First-principles data

- Cs2Th5Sb6 (R-3m, rhombohedral): HSE06 theoretical band gap 0.00 eV
- G-phase Sc6Ni16Si7: r²SCAN theoretical band gap 0.00 eV
- In2HfN2 (P-3m1, trigonal): HSE06 theoretical band gap 0.91 eV
- HgInGaS4 (I-4): HSE06+D3 theoretical band gap 2.45 eV; vs experiment: HgInGaS4 (hexagonal): band gap = 2.3 eV
- Na2Sr2CaSnO6 (Fddd, orthorhombic): HSE06 theoretical band gap 4.31 eV
- Fe3CoAlSi3 (R3, rhombohedral): HSE06 theoretical band gap 0.00 eV
- pyrite-type MgSe2 (Pa-3): r²SCAN theoretical band gap 2.07 eV
- Sr3Ta2O8 (C2/c): HSE06 theoretical band gap 5.67 eV
- HgZn2GaAsSe3 (Pmm2, orthorhombic): DD-r2SCANH with spin-orbit coupling theoretical band gap 1.28 eV
- CsRbSc6Hf4N12 (P2/m, monoclinic): PBEsol theoretical band gap 0.53 eV
- GaTeBr (Pnnm, orthorhombic), start: r²SCAN: GW (G0W0@r2SCAN) theoretical band gap 3.35 eV
- InTe (P-6m2, hexagonal): an optimally tuned hybrid with spin-orbit coupling theoretical band gap 1.14 eV; vs experiment: InTe (I4/mcm): band gap = 0.22 eV (polycrystal, optical absorption)
- TaWGe (P-62m, hexagonal): r²SCAN theoretical band gap 0.00 eV
- Cd2SiO4 (R-3, rhombohedral): r2SCAN+rVV10 theoretical band gap 2.19 eV
- Cu2Ti2O5 (P-1, triclinic): HSE06 theoretical band gap 2.67 eV
- LiMgBeAlTe4 (I-4, tetragonal): HSE06 theoretical band gap 2.98 eV